Compound	Symmetry	System	Method	Volume [Å³ per atom]	experiment
Lu2MnCo2 intermetallic	Immm	-	DFT-r2SCAN	17.5	-
lithium copper molybdenum oxide (LiCu15Mo8O32)	C2	-	r2SCANh	14.7	-
Cu3Au-type AuAg3	-	-	r2SCAN+rVV10	17.0	-
Nd5AsSe5	C2/m	-	DFT-r2SCAN	29.0	-
chalcopyrite GaLiTe2	-	-	DFT-r2SCAN	30.0	-
In7CoAs8S32	I-4	-	r2SCAN+rVV10	24.9	-
Si4TeS3	P-1	-	r2SCAN+D4	21.4	-
Ag13Zn2 intermetallic	C2/m	-	DFT-r2SCAN	16.9	-
lanthanum telluride (La5Te7)	C2/m	-	r2SCAN+rVV10	36.5	-
Nb2Cr4Si5	Ibam	no spin	DFT-r2SCAN	12.8	-
yttrium indium selenide (YIn3Se6)	R3	-	DFT-r2SCAN	26.7	-
CaAg3Ga2 intermetallic	Cmmm	-	DFT-r2SCAN	19.5	-
strontium lutetium tungsten oxide (SrLu7W8O32)	P1	-	r2SCAN+U	12.0	-
Sr5Bi3 intermetallic	P63/mcm	-	DFT-PBEsol	37.1	-
neodymium nickel silicide (NdNiSi2)	Cmcm	-	DFT-r2SCAN	17.2	-
half-Heusler LiInSn	F-43m	-	DFT-r2SCAN	25.2	volume 24.80 Å³/atom (diffraction)
Tb2Ni2Cd intermetallic	Cmmm	-	DFT-r2SCAN	20.2	-
Cr2Y2O7 pyrochlore	-	-	DFT-r2SCAN	11.2	-
Na2Zn2Se3	C2/c	-	DFT-r2SCAN	23.2	-
Ca3Sn intermetallic	Pm-3m	-	DFT-r2SCAN	31.2	-
RbCO2N4	C2/c	-	r2SCAN+rVV10	13.6	volume 13.92 Å³/atom (153 K, diffraction)
HgSO4	Pmn21	-	DFT-HSE06	13.2	volume 12.59 Å³/atom (diffraction)
cesium zirconium oxide (Cs2ZrO3)	Cmcm	-	r2SCAN+rVV10	21.3	-
Y5Ni2Bi intermetallic	I4/mcm	-	r2SCAN+rVV10	24.7	-
LiSi2N3	Cmc21	-	DFT-r2SCAN	9.7	-
SnCdCu2Se3S	Cm	-	DFT-r2SCAN	23.7	-
cadmium zinc telluride (Cd2ZnTe3)	Cc	-	r2SCAN+rVV10	32.3	-
Ni3Sn4 intermetallic	C2/m	-	r2SCAN+rVV10	17.5	volume 17.86 Å³/atom (diffraction)
WRu2Be intermetallic	Fm-3m	-	DFT-r2SCAN	13.1	-
L12-ordered Pd3Co	-	-	DFT-r2SCAN	14.3	-
zinc vanadium oxide (ZnV3O8)	Iba2	-	r2SCAN+U	12.3	volume 12.44 Å³/atom (diffraction)
neodymium copper germanide (NdCu2Ge2)	I4/mmm	-	DFT-r2SCAN	17.4	-